First-principles data

Within derived from HSE06, and from the study of doping limits (r2SCAN, against HSE06's band edges), HfZn2O4 [P4122] is found to have a span between the two doping limits of 2.02 eV.
Within RPBE, the (11-22) surface of Hf5Si3 [P63/mcm] (slab: large) is found to have an adsorption energy of H by RPBE of -1.08 eV.
Pd3P [Pnma] was studied in r2SCAN, where its energy of formation equals -0.51 eV per atom.
Within r2SCAN, Hg2CsBr5 [P21/m] is found to have a volume of 36.7 Å³ per atom. Measurements on it find a volume of 35.19 Å³/atom (diffraction).